Calculated properties

formula & space group & system & theory & remark & result & expt. \\
\hline
tetragonal In2PAs & P-4m2, no. 115 & - & PBE+D3 & - & total energy with respect to the P3m1 structure -8.62 meV per atom & - \\
hexagonal In2SeS & P-6m2, no. 187 & - & PBE+D3 & - & calculated band-gap energy 0.4 eV & - \\
cubic Y4PN3 & Pm-3m, no. 221 & - & optB88-vdW & - & formation energy per atom -1.8 eV atom⁻¹ & - \\
cubic SrTiO3 & Pm-3m & on the lattice of BaTiO3 & AM05 & - & conduction-band effective mass 0.56 mₑ & SrTiO3 (Pm-3m): electron mass 1.8 mₑ (roughly, a density-of-states mass, at light doping, below 9 K, from the electronic specific heat, on Nb-doped single crystals) \\
BaCaHf2O6 & P4/mmm & - & SCAN & doubtful & direction-averaged hole mass mh (harmonic mean) 1.276 mₑ & - \\
hexagonal Li2MgPb & P6_3/mmc, no. 194 & - & SevenNet-0 (machine-learned potential) & - & atomic volume 22 Å3/atom & Li2MgPb (Fm-3m): volume 19.49 Å³/atom (diffraction) \\
monoclinic MgZnO2 & Cm, no. 8 & - & MACE-MPA-0 (machine-learned potential) & - & atomic volume 12 Å3/atom & - \\
Pb2TiSnO6 & I4/m & - & r2SCAN+rVV10 & doubtful & direction-averaged hole mass mh (harmonic mean) 0.938 mₑ & - \\
cubic Bi2V2O7 & Fd-3m, no. 227 & - & r2SCAN meta-GGA & - & net magnetic moment μ 0.2 μB per atom & - \\
hexagonal hafnium trichloride & P6_3/mcm, no. 193 & at 2 GPa & r2SCAN+D3(BJ) & - & atomic volume 23 Å3/atom & - \\
hexagonal TiHfSe4 & P-6m2, no. 187 & - & PET-OMat-S (machine-learned potential) & doubtful: it includes the strain energy of another functional's geometry & formation energy per atom -1.0 eV atom⁻¹ & - \\
LaB6 & Pm-3m & - & PW91 & - & DOS near EF (about ±0.2 eV) 0.130 states/eV per atom & - \\
orthorhombic Ge7Sn & Amm2, no. 38 & - & DFT (PBE) & - & calculated band-gap energy 0.0 eV & Ge7Sn (alloy, Fd-3m): band gap 0.44 eV (film, 295 K, micro-photoluminescence peak of the direct band-edge emission) \\
SrCeO3 & P3m1 & - & DFT (PBE) & - & lattice parameter along the a axis 3.864 Å; cell length c 6.088 Å; D_calc 5.817 g/cm^3; nearest-neighbor distance averaged over all atoms 2.311 Å & SrCeO3 (orthorhombic perovskite, Pnma): density 5.81 g/cm³ (298 K, theoretical density from lattice parameters, X-ray diffraction) \\
MoRuN & I-4m2 & - & r2SCAN+rVV10 & - & calculated band-gap energy 0.0 eV & - \\
2H delafossite copper aluminum oxide & - & - & GW (G0W0 from PBE) & - & calculated band-gap energy 3.0 eV & - \\
hexagonal Fe6GaSn & P-6m2, no. 187 & - & DFT (PBE) & - & atomic volume 13 Å3/atom & - \\
cubic Al4AsN3 & P-43m, no. 215 & - & r2SCAN0 & doubtful: the k-mesh, or the interpolation on it, may be too coarse & calculated band-gap energy 0.6 eV & - \\
rhombohedral Al2AsSb & R3m, no. 160 & +1% uniaxial strain along [11-20] & DFT (PBE) & - & lowest Γ-point phonon frequency excluding acoustic modes (imaginary reported as negative) 59.59 cm^-1 & - \\
GeSiO4 & P2 & -1.5% uniaxial strain along [001] & DFT (PBEsol) & - & lowest Γ-point phonon frequency excluding acoustic modes (imaginary reported as negative) 62.46 cm^-1; average ε∞ 2.832; mean long-wavelength refractive index 1.683 & - \\
hexagonal silicon & P6_3/mmc, no. 194 & - & PBE+SOC & doubtful & Fermi-surface average of vF 14.13 10⁵ m/s & - \\
trigonal Pb2SiGe3 & P3m1, no. 156 & +3% biaxial strain in the (0001) plane & PET-OMat-S (machine-learned potential) & - & ΔE vs. the undeformed cell 14.23 meV per atom; half-trace of the in-plane stress tensor (compression negative) 2.458 GPa & - \\
monoclinic HZO & Pc, no. 7 & -2.4% biaxial strain in the (001) plane & DFT (PBEsol) & - & longest Zr bond length in the first coordination shell 2.208 Å; strain perpendicular to the (001) plane 1.711 % & - \\
niobium & - & +1% biaxial strain in the (001) plane & DFT (PBE) & - & atomic volume 18 Å3/atom & unstrained Nb (Im-3m): volume 17.98 Å³/atom (diffraction) \\
monoclinic Al2PAs & Pm, no. 6 & - & DFT (PBEsol) & - & atomic volume 22 Å3/atom & - \\
In2PSb & P-4m2 & - & DFT-LDA & - & lowest Γ-point phonon frequency excluding acoustic modes (imaginary reported as negative) 48.83 cm^-1 & - \\
orthorhombic SnSiC2 & Pmm2, no. 25 & on the lattice of GeSiC2 & DFT (PBEsol) & - & nearest-neighbor distance averaged over all atoms 1.775 Å; mean bond length between the Sn site and its 2 nearest neighbours 2.179 Å & - \\
orthorhombic GaAlPSb & Pmm2, no. 25 & - & DFT-LDA & - & bulk modulus B0 71 GPa & - \\
cubic lanthanum titanium trioxide & - & - & r2SCAN meta-GGA & - & formation energy per atom -3.5 eV atom⁻¹ & - \\
orthorhombic MoW3S8 & Imm2, no. 44 & - & GFN1-xTB (tight binding) & - & calculated band-gap energy 1.4 eV & Mo0.25W0.75S2 (alloy, P63/mmc): optical gap 1.9 eV (1 layer, reflectance contrast at room temperature) \\
tetragonal LaInN2 & P4/mmm, no. 123 & - & r2SCAN+rVV10 & - & DOS near EF (about ±0.2 eV) 0.263 states/eV per atom; Fermi-surface average of vF 2.815 10⁵ m/s & - \\
rhombohedral VZrCN & R3m, no. 160 & - & SevenNet-0 (machine-learned potential) & - & formation energy per atom -1.0 eV atom⁻¹ & - \\